First-principles data

GaCa3Ge2 (Pnma, No. 62)
functional: r²SCAN
volume: 25.6 Å³/atom

Ir2TaHfLa (I-4m2, No. 119)
functional: r²SCAN
volume: 21.7 Å³/atom

Li8AuIn2 (R-3m)
functional: r²SCAN
volume: 17.3 Å³/atom

NaCoZnH6 (P312)
functional: r²SCAN
volume: 9.1 Å³/atom

Ag4Ca2F9 (C2/c, No. 15)
functional: r²SCAN
volume: 14.7 Å³/atom

Eu2Mg(BO3)2 (C2/m)
functional: r²SCAN
volume: 11.2 Å³/atom

SrAgAs (P21/m)
functional: r²SCAN
volume: 23.9 Å³/atom
experiment: SrAgAs (P63/mmc): volume 24.55 Å³/atom (diffraction)

C7H7CuINO2 (P2_1/c, No. 14)
functional: r2SCAN+rVV10
volume: 11.2 Å³/atom

Fe5NbHf2B2 (P4/mbm, No. 127)
functional: r²SCAN
volume: 11.8 Å³/atom

Zn2GdCeAs2O2 (P4mm, No. 99)
functional: r²SCAN
volume: 18.1 Å³/atom

rubidium acetylide (Pnma, No. 62)
functional: r²SCAN
volume: 27.1 Å³/atom

HgCdSe4C4N4 (I-4, No. 82)
functional: r²SCAN
volume: 22.9 Å³/atom
experiment: volume 21.87 Å³/atom (291 K, diffraction)